DFT-PBEsol run on In₂PBi(1 1 0) surface [I-42d], 4.5 Å thick layer finished: ionization energy = 4.84 eV
DFT (LDA) run on Sc₂MnRh₃(1 0 0) surface [Cmmm], 8.7 Å thick layer finished: net spin moment = 0.72 μB per atom
PET-OMAD-S (machine-learned potential) run on ordered CdS₀.₂₅Se₀.₇₅ [C2/m], neutral H interstitial defect (Hᵢ), 32-atom supercell, referenced to the pure elements finished: defect formation energy = 0.55 eV
DD-r²SCANH run on Ca₃V₂O₈ [C2/m], Mg-on-vanadium substitution (Mg_V), 1 in every 8 substituted finished: calculated width of the largest electronic gap close to EF = 3.922 eV, calculated E_LUMO − E_HOMO = 3.922 eV, cell spin magnetic moment = 3 μB, maximum spin magnetic moment on a single atom = 0.832 μB [experimental value: undoped Ca3V2O8 (R3c): band gap 3.55 eV (powder, UV-vis diffuse reflectance)]
r²SCAN+D3(BJ)-ATM run on In3AsSSe2 [Pmn21] finished: electron effective mass m* = 0.13 m_0
DFT (LDA) run on Ga₃TeSeS [Cm], 2D sheet, 2 ML finished: calculated direct band gap = 1.112 eV
DFT-r2SCAN run on Sc₈As₃PSe₄ [R-3m] finished: atomic volume = 20.3 A^3/atom
Stillinger-Weber (force field) run on CdHg₂Zn₂Se₅(11-20) surface [R3m], 8.4 Å thick layer finished: specific surface energy = 0.70 J/m²
DFT-HSE06 run on SnGeTe [P2₁/m] finished: electronic density of states near the Fermi level (within about 0.4 eV) = 0.155 states/eV per atom
AM05 run on ZrInSb2 [Amm2], (010) surface, 7.9 Å film finished: work function Φ = 4.14 eV
PET-OMAD-S+D3(BJ) (machine-learned potential) run on Nb₃VO₁₀ [Pm] finished: highest Gamma-point phonon wavenumber of the calculated cell = 984.2 cm^-1
DFT-r2SCAN run on Ag₃Cu₂ [I4/mmm], Au-on-Cu substitution (Au_Cu), 1 in every 10 substituted finished: unit cell dimension a = 2.833 angstrom, unit-cell edge length c = 18.98 angstrom, mean distance between the dopant and its 12 nearest neighbours = 2.743 angstrom, lattice volume change on a per-atom basis = 1.824 %
r²SCAN+D4+SOC run on Zn₂SiO₄-II, Se-on-Si substitution (Se_Si), 1 in every 6 substituted finished: substitution energy E_sub = 9.34 eV
PBEsol+DMFT run on MnHg₇S₈ [Fmm2], close dopant pair finished: long-time d-shell moment in the paramagnet (maximum over sites) = 4.762 μB, largest equal-time local magnetic moment of any d shell = 4.787 μB
DFT-r2SCAN run on YAg₇Al₅ [C2] finished: electronic density of states near the Fermi level (within about 0.4 eV) = 0.276 states/eV per atom
MGGAC run on Sc5Bi [Cmmm] finished: electronic density of states near the Fermi level (within about 0.2 eV) = 1.421 states/eV per atom
MS1 run on Fe₂Co₂Al₇(0 1 0) surface [C2/m], 11.1 Å thick layer (remark: doubtful: it includes the strain energy of another functional's geometry) finished: specific surface energy = 2.06 J/m²
DFT-r2SCAN run on orthorhombic PtGe(1 1 0) surface, 4.7 Å thick layer finished: work function Φ = 4.81 eV
DFT-PBEsol run on L12 CrPt3 [Pm-3m], Au substituting for Cr, 12.5% Au finished: unit cell dimension a = 3.873 angstrom, mean distance between the dopant and its 12 nearest neighbours = 2.798 angstrom, lattice volume change on a per-atom basis = 0.889 %
DFT-HSE06 run on WIrCo2 [Cmcm], (010) surface, 8.9 Å film finished: electronic density of states near the Fermi level (within about 0.2 eV) = 0.420 states/eV per atom, spin polarization P close to the Fermi level = -19.08 %, maximum spin magnetic moment on a single atom = 1.854 μB
B3LYP run on Cd₃HgZn₃S₇ [R3m], neutral Zn vacancy (V_Zn) (site 3 of 3), 42-atom simulation cell (remark: doubtful: the moment doesn't fit the electron count, so bands are partly filled on this k-mesh) finished: calculated width of the largest electronic gap close to EF = 1.300 eV, calculated E_LUMO − E_HOMO = 0.000 eV, cell spin magnetic moment = 1 μB, maximum spin magnetic moment on a single atom = 0.351 μB
DFT-PBEsol run on CsTlTe [P3m1], Hg substituting for Tl, 1 in 9 (remark: doubtful) finished: substitution energy E_sub = 0.46 eV
DFT-HSE06 run on NbMo₃As₆ [Cm], neutral Mo vacancy (V_Mo) (next to 6 As, 3 Mo and 2 Nb), 30-atom simulation cell finished: electronic density of states near the Fermi level (within about 0.4 eV) = 0.300 states/eV per atom
HISS run on YZr₄Ru₅(1 0 1) surface [P4/mmm], 9.6 Å thick layer finished: calculated band gap = 0.00 eV